Simulation summary

According to MACE-MPA-0 (machine-learned potential), W2MoSi6 (C2/m, #12) ((010) plane strained biaxially by -1%) (remark: without LO-TO splitting) has an ω_max(Γ) of 411 cm^-1.

According to LDA, Ag9CuIn2Sn4 (Cm, #8) (+1% axial strain in the [100] direction) has a D(E) averaged from about 0.4 eV below to about 0.4 eV above EF of 0.289 states/eV per atom.

At the r2SCAN level, MgZnSiO4 (Imma, #74) (+2.4% axial strain in the [010] direction) shows a strain energy Es of 4.189 meV atom⁻¹ and a uniaxial stress σ (positive in tension) of 5.882 GPa.

At the PBE+D3(BJ) level, hafnium ditelluride (P-3m1, #164) shows a volume of 28.6 Å^3/atom.

According to LDA, SiSSe (P3m1, #156) (in the GeSSe lattice) has a calculated smallest direct gap of 1.313 eV.

According to PBEsol, ordered Hf0.5Zr0.5Se2 (P-4m2, #115) has a volume of 23.1 Å^3/atom.

At the PET-OMAD-S (machine-learned potential) level, AuAg3In (R3m, #160) shows an arithmetic mean of the Voigt and Reuss shear moduli of 30.23 GPa, a Hill-averaged Young's modulus of 82.92 GPa, a C11 of 139.7 GPa, a C12 of 96.15 GPa, a C13 of 84.26 GPa and a C33 of 159.7 GPa.

According to r2SCAN, HfZr2MoO8 (P-4m2, #115) has a largest on-site spin moment of 1.750 Bohr magnetons.

At the EAM (force field) level, Fe6CoPt5 (P4/mmm) (remark: without LO-TO splitting) shows an ω_max(Γ) of 258 cm^-1.

According to PBEsol, TiWCo2 (P4/mmm, #123) (in the TiWRu2 lattice) has an average distance from each atom to its closest neighbor of 2.616 angstrom and a mean distance between the cobalt site and the 13 closest atoms of 2.776 angstrom.

According to PBE, CrFe3O6 (R3, #146) has a volume of 10.0 Å^3/atom.

According to PBE, magnesium titanate (I4/mcm, #140) (at 6 GPa) has a volume of 10.3 Å^3/atom. Experimentally, MgTiO3 (R-3) at ambient pressure has a volume of 10.26 Å³/atom (diffraction).

According to r2SCAN, PdNiSi2 (P21/m) has a D(E) averaged from about 0.2 eV below to about 0.2 eV above EF of 0.301 states/eV per atom.

At the PBE level, Sr2ZnMoO6 (Fm-3m) (at 5 GPa) shows a volume of 12.5 Å^3/atom. In the lab, Sr2ZnMoO6 (I4/m) at ambient pressure shows a volume of 12.46 Å³/atom (diffraction).

At the WC level, BeCdSSe (R3m) shows an electron effective mass m* of 0.18 m0.

At the PBEsol level, ordered Zr0.25Ti0.75N (R-3m, #166) (remark: doubtful: it includes the strain energy of another functional's geometry) shows a ΔHf of -1.92 eV atom⁻¹.

According to BLYP, CoCuSi4 (R-3m, #166) ((0001) plane strained biaxially by +3%) has a D(E) averaged from about 0.2 eV below to about 0.2 eV above EF of 0.338 states/eV per atom, a strain energy Es of 14.73 meV atom⁻¹ and a half-trace of the in-plane stress tensor (compression negative) of 5.015 GPa.

According to PET-MAD-S 1.6 (machine-learned potential), Ta3VS10 (Cm, #8) has a min. optical phonon freq. at Γ (imag. as negative) of -44.46 cm^-1.

At the PBE+D3(BJ) level, VPtTe4 (P2/m, #10) (-0.75% axial strain in the [001] direction) shows a distance from Te to its farthest first-shell neighbor of 2.741 angstrom and a mean transverse normal strain of 0.319 %.

At the LDA level, VZrTi2N4 (C2/m, #12) shows a net spin moment of 0.08 μB per atom.

According to PBE, TiMn2As (I4_1/amd, #141) has a largest on-site spin moment of 0.010 Bohr magnetons.

At the PBEsol level, high quartz (silica) ((0001) plane strained biaxially by -0.5%) shows an electron effective mass m* of 0.52 m0. When SiO2 (amorphous) is measured, the electron mass is 0.5 m_e (film, tunnelling effective mass, thermally grown thin oxide, Fowler-Nordheim tunnelling).

According to PET-MAD-S 1.6 (machine-learned potential), Li2SrCdSb2 (Pmc2_1, #26) has a ΔHf of -0.79 eV atom⁻¹.

According to MACE-MPA-0 (machine-learned potential), ordered In0.75Ga0.25Se (Cmmm, #65) has a volume of 25.4 Å^3/atom.

At the PBEsol level, VMoB4 (Pmmm, #47) shows a mass density of 6.420 g/cc, an average distance from each atom to its closest neighbor of 1.927 angstrom, a unit-cell edge length a of 3.023 angstrom, a unit-cell edge length b of 3.101 angstrom, a lattice parameter c of 5.245 angstrom and a mean distance between the vanadium site and the 12 closest atoms of 2.324 angstrom.

According to rev-vdW-DF2, HfTiS4 (P-3m1) (+2% biaxial strain in the (0001) plane, other dimensions held) has a strain energy Es of 8.033 meV atom⁻¹ and a half-trace of the in-plane stress tensor (compression negative) of 3.202 GPa.

According to rigid-ion Morse (force field), titanium orthosilicate (Pmc2_1, #26) has a min. optical phonon freq. at Γ (imag. as negative) of 28.12 cm^-1.

According to LAK, Pb2OF5 (C2/m, #12) (remark: doubtful: it includes the strain energy of another functional's geometry) has a ΔHf of -2.09 eV atom⁻¹.

According to PBEsol, ordered In0.5GaAl0.5O3 (R3, #146) has a volume of 10.1 Å^3/atom.

At the PBE level, VMo3P4 (Pmm2) shows a unit-cell edge length a of 3.214 angstrom, a unit-cell edge length b of 6.371 angstrom, a lattice parameter c of 5.572 angstrom, a mass density of 6.734 g/cc and an average distance from each atom to its closest neighbor of 2.429 angstrom.

According to r2SCAN+rVV10, Sn2S3Se (Cm) (at 6 GPa) (remark: doubtful) has a mh* (harmonic average over directions) of 0.709 m0.

According to PBEsol, In2S2Te (I4/mmm) has a volume of 22.9 Å^3/atom.